Computed values

## C13H14N2O2 (P-1)
HSE results
theoretical minimum direct band gap: 4.42 eV
theoretical energy gap including spin-orbit interaction: 4.40 eV

## RbBe4(BO3)3 (Pnma)
HSE results
theoretical minimum direct band gap: 7.04 eV
theoretical energy gap including spin-orbit interaction: 7.01 eV

## SiO2 (Ama2)
HSE results
theoretical minimum direct band gap: 7.56 eV
theoretical energy gap including spin-orbit interaction: 7.56 eV
experiment: SiO2 (P42/mnm): optical gap = 8.75 eV (single crystal, 290 K, optical absorption threshold); SiO2 (phase not stated): band gap = 9.0 eV (300 K)

## C8H6N4OS (P-1)
HSE results
theoretical minimum direct band gap: 3.81 eV
theoretical energy gap including spin-orbit interaction: 3.71 eV

## NaAcSe2 (I41/amd)
r²SCAN+rVV10 results
theoretical minimum direct band gap: 2.74 eV
theoretical energy gap including spin-orbit interaction: 2.55 eV

## Ba2 F8 Ru1 (C2/m)
r²SCAN results
theoretical minimum direct band gap: 0.97 eV

## Bi1 Cl6 Tl3 (P4_2/m)
HSE results
theoretical minimum direct band gap: 3.70 eV
theoretical energy gap including spin-orbit interaction: 2.86 eV
theoretical smallest same-k valence-to-conduction gap with SOC: 2.97 eV

## I8 Li5 Mn1 (Cmmm)
HSE results
theoretical minimum direct band gap: 0.42 eV

## NaCuUS3 (Cmcm)
r²SCAN results
theoretical minimum direct band gap: 0.53 eV
theoretical energy gap including spin-orbit interaction: 0.00 eV

## F8 H2 Li1 Pd1 (P-1)
HSE results
theoretical minimum direct band gap: 1.69 eV

## Ca1 I8 Rb6 (R-3)
HSE results
theoretical minimum direct band gap: 4.76 eV
theoretical energy gap including spin-orbit interaction: 4.42 eV
theoretical smallest same-k valence-to-conduction gap with SOC: 4.42 eV

## Pm1 S6 Tm3 (P2_1/m)
HSE results
remark: 4f levels left out
theoretical minimum direct band gap: 1.81 eV

## Cl6 Na1 Rb1 Te1 (P312)
r²SCAN+rVV10 results
theoretical minimum direct band gap: 3.36 eV
theoretical energy gap including spin-orbit interaction: 2.98 eV

## CaSnS2 (P21/c)
HSE results
theoretical minimum direct band gap: 1.45 eV
theoretical energy gap including spin-orbit interaction: 1.29 eV
theoretical smallest same-k valence-to-conduction gap with SOC: 1.37 eV

## Fe2 Se4 V1 (C2/m)
HSE results
theoretical minimum direct band gap: 0.25 eV

## Mg1 Rb2 S4 Si1 (Fddd)
r²SCAN+rVV10 results
theoretical minimum direct band gap: 3.50 eV